First-principles data

1. Sc5Ti3N8 [R-3m]: r2SCAN permittivity at 633 nm (ε1) 2.0, permittivity at 633 nm (ε2) 1.5
2. LuAu2In [Fm-3m]: r2SCAN bulk modulus 109 GPa [measured: bulk modulus = 112.5 GPa (powder)]
3. Sc4Sb3As [Cmmm]: r2SCAN mean Bader charge (Sc) 1.61 e, mean Bader charge (Sb) -1.56 e, mean Bader charge (As) -1.74 e
4. TiNbWZn [P4mm]: r2SCAN states at the Fermi level 0.87 per eV per atom
5. La4SbAsSe2 [P2/m]: r2SCAN+rVV10 states at the Fermi level per eV per atom of its element (Se 4p) 0.054
6. CsH2Br3 [C2/c]: r2SCAN+rVV10 energy above hull 0.0 meV/atom, cohesive energy 2.55 eV/atom, density 3.82 g/cm³
7. Sr2Rh3O8 [C2/m]: r2SCAN calculated least direct gap 0.38 eV
8. calcium dioxide (CaO2) [Immm]: r2SCAN r2SCAN gap without the coupling 2.57 eV